Calculated properties

[HSE06@PBE] Mo2SBr2 [Cmcm], neutral S vacancy (4-fold site), 30-atom cell: calculated widest gap near the Fermi level = 1.801 eV, calculated gap between filled and empty levels = 1.801 eV; vs experimental value: Mo2SBr2 (Cmcm): band gap 1.64 eV (single crystal, 298 K, cleaved surface, p-type, scanning tunneling spectroscopy)
[GGA-PBE] C [Fd-3m], neutral Li interstitial, 32-atom cell: calculated widest gap near the Fermi level = 4.014 eV, calculated gap between filled and empty levels = 0.000 eV; vs experimental value: C (diamond, Fd-3m): band gap 5.47 eV (undoped)
[HSE] w-BN [P63mc], neutral N vacancy, under +1.5% of biaxial strain in the (0001) plane, 36-atom cell: calculated widest gap near the Fermi level = 3.735 eV, calculated gap between filled and empty levels = 0.000 eV, net spin moment of the cell = 0.997 μB, largest spin moment on one atom = 0.147 μB; vs experimental value: undoped BN (hexagonal, P63/mmc): band gap 6.0 eV (direct)
[PBE+D3(BJ)] Sb2S3 [C2/m], Br substituting for S (3-fold site), 1 in 18 (remark: doubtful: the moment doesn't fit the electron count, so bands are partly filled on this k-mesh): calculated widest gap near the Fermi level = 0.410 eV, calculated gap between filled and empty levels = 0.000 eV; vs experimental value: undoped Sb2S3 (orthorhombic stibnite, Pnma): band gap 1.7 eV (single crystal, optical absorption)
[GFN1-xTB (tight binding)] Mo3WS5Se3 [P3m1], neutral vacant Se site (site 2 of 3), 36-atom host supercell (remark: doubtful: it relaxed to a cell whose proportions differ from the given one's by over 8%): calculated widest gap near the Fermi level = 0.700 eV, calculated gap between filled and empty levels = 0.700 eV
[GGA-PBEsol] LaYAl2O6 [R32], Pb-on-Al substitution, sublattice concentration 1/8: calculated widest gap near the Fermi level = 2.088 eV, calculated gap between filled and empty levels = 0.182 eV
[HSE06@PBE] MoWTe4 [P-6m2], S substituting for Te (next to 3 W), 1 in 16: calculated widest gap near the Fermi level = 1.077 eV, calculated gap between filled and empty levels = 1.077 eV
[GGA-PBEsol] Al3InPAs3 [Pm], neutral In-on-Al antisite (next to 4 As), 32-atom cell: calculated widest gap near the Fermi level = 1.280 eV, calculated gap between filled and empty levels = 1.280 eV
[rev-vdW-DF2] PtPdSe2S2 [P-1], neutral Se on the S site (next to 2 Pd and 1 S), 24-atom host supercell: calculated widest gap near the Fermi level = 0.317 eV, calculated gap between filled and empty levels = 0.317 eV
[GGA-PBE] cubic KMnF3, Fe-on-Mn substitution, sublattice concentration 1/8: calculated widest gap near the Fermi level = 1.419 eV, calculated gap between filled and empty levels = 0.000 eV
[r2SCAN+D3(BJ)] tetragonal BiOBr [P4/nmm]: calculated widest gap near the Fermi level = 2.550 eV, calculated gap between filled and empty levels = 2.550 eV; vs experimental value: band gap 2.92 eV (experimental value quoted from Springer Materials)
[HSE06@PBE] GaAl3O6 [R3], neutral vacant O site (site 1 of 2), 40-atom host supercell: calculated widest gap near the Fermi level = 4.884 eV, calculated gap between filled and empty levels = 4.884 eV; vs experimental value: GaAl3O6 (alloy, R-3c): band gap 7.88 eV (film, XPS energy-loss onset)
[PBE+D3(BJ)] 2H-MoS2 [P63/mmc], W substituting for Mo, under +0.75% of biaxial strain in the (0001) plane, 1 in 8: calculated widest gap near the Fermi level = 0.755 eV, calculated gap between filled and empty levels = 0.755 eV
[LDA] GeBiSb3Te7 [P3m1], neutral Bi self-interstitial, 36-atom host supercell: calculated widest gap near the Fermi level = 0.204 eV, calculated gap between filled and empty levels = 0.000 eV
[GGA-PBE] HfZrO4 [Cmmm]: calculated widest gap near the Fermi level = 3.672 eV, calculated gap between filled and empty levels = 3.672 eV
[HSE06@PBE] ZrGeO4 [I41/a], neutral Ge vacancy, 24-atom cell (remark: doubtful): calculated widest gap near the Fermi level = 3.435 eV, net spin moment of the cell = 4 μB, largest spin moment on one atom = 0.427 μB